Calculations on TiVCl6 in P-31m (+0.8% uniaxial strain along [0001]) with PBE+D3(BJ) yield an avg. transverse strain εT of -0.119 %.

With MACE-MPA-0 (machine-learned potential), we obtain for Ba3ZrTi2O9 in P4/mmm an average volume per atom of 14 A^3/atom.

Calculations on CdI2-type RhTe₂ (-1.2% biaxial strain in the (0001) plane) with PET-MAD-S 1.6 (machine-learned potential) yield an average volume per atom of 25 A^3/atom. Measurements on unstrained RhTe2 (Pa-3) find a volume of 22.27 Å³/atom (diffraction).

Calculations on Ga₄Al₂SbPAs₄ in C2, No. 5 (+1% biaxial strain in the (001) plane) with PBEsol yield an electron effective mass m* of 0.05 m₀.

With WC, we obtain for KCaCO₃F in P6̄m2, No. 187 (-1.2% biaxial strain in the (0001) plane) a calculated energy band gap of 4.7 eV.

With MACE-MPA-0+D3(BJ) (machine-learned potential), we obtain for CdZnS₂ in P3m1, No. 156 (+4.5% biaxial strain in the (11-20) plane) an energy difference ΔE with respect to the unstrained lattice of 29.53 meV/atom and an average in-plane normal stress (+ tensile, − compressive) of 4.678 GPa.

With RPBE, we obtain for HgMgSe₂ in P3m1, No. 156 a calculated direct gap Eg,dir of 0.304 eV.

Calculations on Cd₅SSe₂Te₂ in R3m, No. 160 (-1.5% biaxial strain in the (0001) plane) with PBE yield an energy difference ΔE with respect to the unstrained lattice of 3.739 meV/atom and an average in-plane normal stress (+ tensile, − compressive) of -1.129 GPa.

Calculations on marcasite-type OsP₂ in Pnnm, No. 58 (-0.8% uniaxial strain along [010]) with GW (G0W0@PBE) yield a calculated energy band gap of 0.9 eV. In the lab, OsP2 (Pnnm) shows an optical gap of 1.2 eV (at 300 K, by optical reflectance, on a polycrystal).

Calculations on Li₆ZnO₄ in P4₂/nmc, No. 137 with PBE (remark: without LO-TO splitting) yield a highest optical phonon frequency at Γ of 668 cm⁻¹.

Calculations on In₂Cu in I4/mmm, No. 139 with PBE yield an average volume per atom of 21 A^3/atom.

Calculations on CaMgCl4 in C2/m with PBE+D3 yield a heat of formation of -2.2 eV atom⁻¹.

Calculations on ThRu₂Ge₂ in I4/mmm, No. 139 (+0.8% uniaxial strain along [110]) with PBEsol yield a DOS within ~0.2 eV of EF of 0.485 states/eV per atom, an energy difference ΔE with respect to the unstrained lattice of 0.857 meV/atom and a uniaxial stress (tension positive) of 1.982 GPa.

Calculations on Ga₃AlB₂N₆ in Cm, No. 8 with r2SCAN yield an average volume per atom of 9 A^3/atom.

With PBEsol, we obtain for LaLuCO in R3m, No. 160 (+3% uniaxial strain along [0001]) an energy difference ΔE with respect to the unstrained lattice of 6.456 meV/atom and a uniaxial stress (tension positive) of 4.573 GPa.

Calculations on GeSiO₄ in C2, No. 5 (+1.2% uniaxial strain along [100]) with HSE06@PBE yield a calculated energy band gap of 5.7 eV.